Calculated properties

rhombohedral lanthanum aluminate, under biaxial strain of -2% in the (0001) plane; DFT (PBE); E_strained − E_unstrained 12.00 meV atom⁻¹; ⟨σ_∥⟩ (tension positive) -8.841 GPa
P₃Se₂S (space group P3̄m1); PET-MAD-S 1.6 (machine-learned potential); ΔE_f 0.44 eV/atom
HfZr₂TiO₈ (space group Cmm2), under biaxial strain of +1.6% in the (001) plane; DFT (PBE); unit-cell edge length a 6.918 Å; cell length b 6.930 Å; c lattice constant 6.313 Å; volumetric mass density 5.890 g/cm³; mean nearest-neighbour (NN) spacing 2.042 Å; shortest Hf–neighbor distance in the first coordination shell 2.084 Å
W₂Mo₂S₃Se₅ (space group P3m1); GLLB-SC; conduction-band effective mass 0.61 mₑ
Na (space group Im-3m); DFT (PBEsol); elastic constant C44 6.26 GPa; Poisson's ratio (Voigt–Reuss–Hill average) 0.343 [measured: C44 4.2 GPa (bcc), Poisson's ratio 0.34]
SnTi₃S₈ (space group P4̄), cell parameters taken from SnTi₃Se₈; BLYP (remark: doubtful: it relaxed to a cell whose proportions differ from the given one's by over 8%); harmonic mean of the directional hole effective masses 2.512 mₑ
MgZn₂Se₃ (space group Imm2), uniaxial strain ε = +4.5% along [001]; HSE06@PBE; calculated energy gap 2.53 eV
RuCo₂Ni₃Si₃ (space group Amm2); SevenNet-l3i5 (machine-learned potential) (remark: doubtful: it relaxed to a cell whose proportions differ from the given one's by over 8%); arithmetic mean of the Voigt and Reuss shear moduli 64.90 GPa; E_Hill 176.7 GPa
mercury telluride (space group F4̄3m); DFT (PBEsol); atomic volume 34.8 Å3/atom [measured: volume 34.01 Å³/atom (diffraction)]
Th₂Zn (space group I4/mcm); SevenNet-0 (machine-learned potential); lowest ω_opt(Γ) (< 0 if imaginary) 50.02 cm⁻¹
ordered GeS₀.₇₅Se₁.₂₅ (space group C2), under biaxial strain of +2% in the (001) plane; optB88-vdW; harmonic mean of the directional hole effective masses 1.803 mₑ; E_strained − E_unstrained 3.948 meV atom⁻¹; ⟨σ_∥⟩ (tension positive) 1.134 GPa
LiPd4AuAl2 (space group R-3m); PET-OMat-S (machine-learned potential); lowest ω_opt(Γ) (< 0 if imaginary) 80.53 cm⁻¹
Ga₃AlN₂Sb₂ (space group Cm); PET-MAD-S 1.6 (machine-learned potential); atomic volume 18.3 Å3/atom
ordered Hf₀.₇₅Ti₀.₂₅N (space group R3̄m), under biaxial strain of +2% in the (0001) plane; DFT (r2SCAN); calculated energy gap 0.00 eV
ScInN2 (space group R-3m), -1% biaxial strain in the (0001) plane; GW (G0W0@PBE); calculated energy gap 2.71 eV
Mo₂ZrN₃ (space group P3̄m1), under biaxial strain of +1% in the (0001) plane; PET-MAD-S 1.6 (machine-learned potential); E_strained − E_unstrained 3.716 meV atom⁻¹; ⟨σ_∥⟩ (tension positive) 5.503 GPa